| Compound | Symmetry | Case | Theory | Remark | Result | measured |
|---|---|---|---|---|---|---|
| cubic As2Pt | #205 | - | r2SCANh | - | formation energy -0.64 eV per atom | formation enthalpy -176 kJ/mol (give or take 0.051, at 298 K, from decomposition pressures by torsion effusion) |
| BaV2O5(SeO3) | Pnma | on the r2SCAN structure | LC-ωPBE | - | theoretical least direct gap 8.72 eV | band gap 2.13 eV (powder, UV-vis diffuse reflectance) |
| monoclinic Ga4Se7Sn | #7 | - | HSEsol | - | formation energy -0.67 eV per atom | - |
| rock salt CHf | #225 | - | MS2 | - | isotropic shear modulus 196 GPa; isotropic Young's modulus 470 GPa; isotropic Poisson's ratio 0.196; elastic constant C11 557 GPa; elastic constant C12 108 GPa; elastic constant C13 108 GPa | shear modulus 179 GPa (ceramic, 298 K, self-bonded sintered compact), Young's modulus 424 GPa (rock salt), Poisson's ratio 0.17 (298 K, approximate value), C11 500 GPa, C12 114 GPa (B1 NaCl, 298 K) |
| cubic Laves phase Ir2La | - | - | DFT-HSE06 | - | volume 18.8 Å³ per atom | volume 18.92 Å³/atom (diffraction) |
| SrIn2As2 | P63/mmc | - | LAK | - | lattice constant a 4.322 Å; lattice constant c 18.552 Å | a = 4.222, c = 18.11 Å (hexagonal EuIn2P2 type, single crystal, 200 K, single-crystal X-ray diffraction) |
| Pt | - | - | revTPSS | - | spin moment of Pt 0.00 μB | - |
| rock salt SrTe | - | - | r2SCAN+rVV10 | - | formation energy -2.04 eV per atom | - |
| monoclinic F6GdK3 | #14 | - | r2SCAN+D3 | with HSE06's ε∞ | highest phonon at Γ with LO-TO splitting 464 cm⁻¹ | - |
| K2S | Fm-3m | - | MS2 | - | volume 33.5 Å³ per atom | volume 33.65 Å³/atom (diffraction) |
| alpha-P4S3 | Pnma | - | revPBE+D3 | - | volume 21.3 Å³ per atom | volume 24.29 Å³/atom (diffraction) |
| wadeite-type K2O9Si4 | - | - | HSE06+D3 | - | theoretical least direct gap 7.15 eV | - |
| orthorhombic BaEr2O5Zn | #62 | - | r2SCAN+rVV10 | 4f levels left out | theoretical least direct gap 3.61 eV | - |
| green phase BaCuHo2O5 | - | - | r2SCANh | 4f levels left out | theoretical band gap 3.00 eV | - |
| cubic S4TaTl3 | #217 | structure from r2SCAN with the rVV10 vdW correction | G₀W₀@PBE | - | theoretical band gap 3.43 eV | band gap 2.7 eV (optical absorption edge) |
| hexagonal Br3CsMn | #194 | - | DFT-r2SCAN | - | lattice constant a 7.691 Å; lattice constant c 6.469 Å | a = 7.618, c = 6.519 Å (powder X-ray diffraction) |